At the GW (G0W0@LDA) level, MoWSeSTe$_{2}$ [P3m1] (remark: doubtful) shows a calculated direct band gap of 1.151 eV.
At the SCAN level, Al$_{5}$P$_{4}$As [I$\bar{4}$] (-1.2% uniaxial strain along [001]) shows a calculated direct band gap of 2.370 eV.
According to vdW-DF2, Mo$_{2}$SeTe$_{3}$ [P3m1] has a calculated direct band gap of 0.644 eV.
At the HSEsol level, GeSiN2O [P21] (+2.25% biaxial strain in the (100) plane) shows a calculated direct band gap of 4.823 eV.
According to DFT (PBEsol), VTaO$_{5}$ [Pm] (on the lattice of TaNbO5) has a calculated direct band gap of 0.971 eV.
According to HSE06@PBE, AlB$_{2}$N$_{3}$ [Amm2] (at 1 GPa) has a calculated direct band gap of 4.577 eV.
At the HSE06 hybrid DFT level, Bi$_{2}$YO$_{4}$Cl [P4/mmm] shows a calculated direct band gap of 2.698 eV.
According to HSE06@PBE, cubic TaBiBa$_{2}$O$_{6}$ [Fm$\bar{3}$m] (-1.5% uniaxial strain along [001]) has a calculated direct band gap of 3.796 eV. Experimentally, TaBiBa2O6 (R-3) has a band gap of 3.2 eV (film, 40 nm, optical absorption).